DFT results

Compound & Space group & System & Method & Remark & Total magnetic moment per atom [Bohr magnetons per atom] & measured \\
\hline
tetragonal AuNiY$_{2}$C & P4/mmm & on the lattice of Y2NiCuC & PBEsol & - & 0.00 & - \\
monoclinic VF$_{2}$Cl$_{2}$ & P2/c & at 6 GPa & HISS & - & 0.20 & - \\
NbVMo2Se8 & Pmm2 & - & HSE06+D3(BJ) & - & 0.14 & - \\
tetragonal CoNiS$_{2}$ & P-4m2 & +1.5% uniaxial strain along [100] & rVV10 & - & 0.00 & - \\
tetragonal IrDySi$_{3}$ & I4mm & -2% uniaxial strain along [100] & MVS & doubtful: the cells may be in different spin or electronic states, so their differences needn't come from the stated change & 0.95 & - \\
rhombohedral FeLu$_{2}$KS$_{6}$ & R-3 & - & r2SCAN & - & 0.29 & - \\
LuNiF6 & R-3 & - & TM & - & 0.12 & - \\
cubic AlV$_{6}$Ge & Pm-3 & - & r2SCAN+rVV10 & doubtful & 0.31 & - \\
rhombohedral RuLaSrBaO$_{6}$ & R3 & - & LDA & not the ground state & 0.30 & - \\
tetragonal Ni$_{2}$CoSc$_{3}$ & P4/mmm & - & HSE06 & - & 0.25 & - \\
tetragonal Al$_{2}$MnTe$_{4}$ & I-42m & +3.38% shear strain between [001] and [110] & HSE06 & - & 0.00 & - \\
TaCo2Ga & Fm-3m & -2.4% biaxial strain in the (001) plane & v2-sregTM & - & 0.50 & - \\
hexagonal Ru$_{4}$Mo$_{3}$V & P-6m2 & - & OFR2 & - & 0.13 & - \\
tetragonal AlEuSr$_{2}$ & P4mm & - & r2SCAN+SOC & - & 1.88 & - \\
CsCl-type FeCo & - & - & HSE06 & - & 2.49 & saturation moment per atom 2.5 μB (ordered CsCl type, 298 K, atomically ordered, approximate value) \\
tetragonal Mn$_{4}$Fe & I4/m & - & optB86b-vdW & - & 0.00 & - \\
ilmenite nickel titanate & - & +4.5% uniaxial strain along [1-100] & AM05+U & not the ground state & 0.40 & unstrained NiTiO3 (R-3): saturation moment per atom 0.446 μB (in a saturating field, 1.5 K, pulsed-field magnetisation) \\
rhombohedral MoNiO$_{3}$ & R-3 & -1% biaxial strain in the (0001) plane & r2SCAN & - & 0.20 & - \\
cubic FeCrW$_{2}$ & Fm-3m & - & r2SCAN & - & 0.48 & - \\
trigonal Pt$_{2}$TiSe$_{4}$Te$_{2}$ & P-3m1 & -2% uniaxial strain along [11-20] & v2-sregTM & - & 0.02 & - \\
tetragonal GaMnGe & P4/nmm & -2.4% uniaxial strain along [100], other dimensions held & AM05 & - & 0.56 & unstrained GaMnGe (P4/nmm): net moment 0.553 μB/atom (at 4.2 K, from the saturation magnetisation) \\
tetragonal NiPt$_{2}$Co & P4/mmm & - & MS0 & doubtful: the cell isn't fully relaxed & 0.95 & - \\
TiReSeTe3 & P3m1 & - & r2SCAN & doubtful & 0.07 & - \\
cubic InCoNiSc & F-43m & on the lattice of ScIrCoIn & GAM & - & 0.27 & - \\
tetragonal CoPd$_{5}$ & P4/mmm & - & r2SCAN & not the ground state & 0.00 & - \\
cubic Mn$_{8}$N & Fm-3m & - & optB86b-vdW & doubtful: the result may owe much to the strain of another method's geometry & 2.72 & - \\
VFeCoGa & F-43m & - & TASK & doubtful & 0.52 & - \\
trigonal WMnBaO$_{6}$ & P312 & +2% uniaxial strain along [11-20] & WC & - & 0.33 & - \\
VO3 & P6322 & - & HSE06 & - & 0.25 & - \\
monoclinic MoTeS$_{4}$ & P2/m & +1% biaxial strain in the (100) plane & HSEsol & - & 0.33 & - \\
tetragonal NiFe$_{5}$ & P4/mmm & -1.5% uniaxial strain along [001] & rev-vdW-DF2 & not the ground state & 2.14 & - \\
monoclinic Mn$_{2}$Sn$_{2}$S$_{3}$Te & Pm & - & HSE06 & - & 0.00 & - \\